Simulation summary

With rev-vdW-DF2, we obtain for trigonal BiGe2SbTe5 in P3m1 a computed minimum direct band gap of 0.422 eV. With PBE0, we obtain for cubic GeTe in Fm-3m a computed minimum direct band gap of 0.840 eV. With HSEsol, we obtain for tetragonal ordered PbS0.2Te0.8 in I4/mmm a computed minimum direct band gap of 0.636 eV. Measurements on CdP2 (P43212) find a band gap of 2.02 eV (single crystal, 293 K). Calculations on orthorhombic cadmium diphosphide with PBE+D3(BJ) yield a computed minimum direct band gap of 1.718 eV. Calculations on Ga3PAs2 in P63mc with r2SCAN+D3(BJ) yield a computed minimum direct band gap of 1.212 eV. With r2SCAN, we obtain for tetragonal ordered InP0.5As0.5 in P-4m2 (+4.5% [001] uniaxial strain, lateral dimensions fixed) a computed minimum direct band gap of 0.193 eV. With PBEsol, we obtain for monoclinic ordered Sc0.5Al0.5N in C2/m ((001) biaxial strain, ε = +3%) a computed minimum direct band gap of 1.406 eV. With r2SCAN0, we obtain for orthorhombic Cs2TeSe2 in Cmc21 (-0.8% [010] uniaxial strain) a computed minimum direct band gap of 2.401 eV. Calculations on cubic BaSrZr2O6 in Fm-3m with PBEsol yield a computed minimum direct band gap of 3.236 eV. Calculations on monoclinic ordered Si0.25Ge0.75O2 in C2/m with r2SCAN yield a computed minimum direct band gap of 2.509 eV. With LDA, we obtain for trigonal ordered Na0.75Li0.25S in P3m1 ((0001) biaxial strain, ε = -1%) a computed minimum direct band gap of 1.049 eV. Calculations on tetragonal In2BAlN4 in I-4 ((001) biaxial strain, ε = -1%) with HSE06 yield a computed minimum direct band gap of 2.760 eV. Calculations on a 2D slab of platinum dioxide with HSE06 yield a computed minimum direct band gap of 3.859 eV. With GW (G0W0 from PBE), we obtain for tetragonal ScGaAlN3 in I4mm ((001) biaxial strain, ε = -3%) a computed minimum direct band gap of 1.757 eV. With r2SCAN, we obtain for monoclinic ScAl2B5As8 in Cm a computed minimum direct band gap of 0.401 eV. Measurements on unstrained Si3N4 (c (cubic), Fd-3m) find a band gap of 4.8 eV. With PBE0@PBE, we obtain for willemite-II silicon nitride (+2% [001] uniaxial strain) a computed minimum direct band gap of 6.407 eV.